Simulation summary

## LiCuZr₄Sb₆ (I4̄2m)
DFT (PBEsol) results
mean atomic volume: 22 A^3/atom

## ordered Hf₁.₅Ti₀.₅AlC (P3̄m1), ordering with P3̄m1 symmetry, 0% of pairs unlike
DFT (PBEsol) results
mean atomic volume: 16 A^3/atom

## Ba₂HfPbO₆ (P4/mmm)
PET-MAD-S 1.6 (machine-learned potential) results
mean atomic volume: 15 A^3/atom

## LuGaPAs (Pmm2), (010) biaxial strain, ε = -0.8%
DFT (PBEsol) results
mean atomic volume: 25 A^3/atom

## RuIrSi₄ (R3̄m)
DFT (PBE) results
mean atomic volume: 15 A^3/atom

## WC-type TaN, (0001) biaxial strain, ε = -4.5%
SCAN results
mean atomic volume: 10 A^3/atom
experiment: unstrained TaN (P-6m2): volume 10.78 Å³/atom (diffraction)

## ordered ZnSe₀.₅Te₀.₅ (R3m)
DFT (PBE) results
mean atomic volume: 27 A^3/atom

## 2H-ZnSe
LAK results
mean atomic volume: 24 A^3/atom
experiment: volume 22.39 Å³/atom (diffraction)